At the SevenNet-0 (machine-learned potential) level, loellingite FeAs2 shows a mean atomic volume of 15 Å3/atom. Measurements on it find a volume of 15.19 Å³/atom (diffraction).

According to PET-OMAD-S+D3(BJ) (machine-learned potential), ε-InSe [P-6m2, hexagonal] (ε_biax = -1.6% in the (0001) plane) has a mean atomic volume of 27 Å3/atom.

At the WC level, monoclinic AgO (remark: doubtful) shows a mean atomic volume of 13 Å3/atom. Measurements on it find a volume of 13.25 Å³/atom (diffraction).

According to GFN1-xTB (tight binding), SnGe3 [P-3m1, trigonal] has a mean atomic volume of 26 Å3/atom.

According to MACE-MPA-0+D3(BJ) (machine-learned potential), WMoS4 [Pm, monoclinic] (ε_biax = +1.5% in the (001) plane) has a mean atomic volume of 18 Å3/atom.

According to PBE+D3(BJ), AgSbO2 [P4mm, tetragonal] has a mean atomic volume of 15 Å3/atom.

According to MACE-MPA-0 (machine-learned potential), Ga4Sb3As [Cm, monoclinic] (ε_biax = +2% in the (001) plane) has a mean atomic volume of 29 Å3/atom.

According to SevenNet-l3i5 (machine-learned potential), NbWGe2Si2 [Cm] (+2% biaxial strain in the (001) plane) has a mean atomic volume of 15 Å3/atom.

At the GGA-PBE level, Ti3CN2 [Immm, orthorhombic] (ε_biax = -2.4% in the (001) plane) shows a mean atomic volume of 9 Å3/atom.

At the SevenNet-l3i5 (machine-learned potential) level, Au5As [R32, rhombohedral] shows a mean atomic volume of 18 Å3/atom.

According to GGA-PBEsol, BaCaHf2O6 [Pm, monoclinic] (ε_[010] = +2.25%, uniaxial) has a mean atomic volume of 14 Å3/atom.

At the GGA-PBEsol level, HgZnAl6 [P4/mmm, tetragonal] shows a mean atomic volume of 17 Å3/atom.

According to r²SCAN, bcc Ta has a mean atomic volume of 18 Å3/atom. As measured, it has a volume of 18.06 Å³/atom (diffraction).

According to r²SCAN, ScCu2 [P6/mmm, hexagonal] (at a pressure of 3 GPa) has a mean atomic volume of 15 Å3/atom.

At the r²SCAN+D3(BJ) level, Mo3SnS8 [P-6m2] (+0.5% biaxial strain in the (0001) plane) shows a mean atomic volume of 19 Å3/atom.

According to GGA-PBEsol, TaNb5N6 [P-6, hexagonal] has a mean atomic volume of 11 Å3/atom.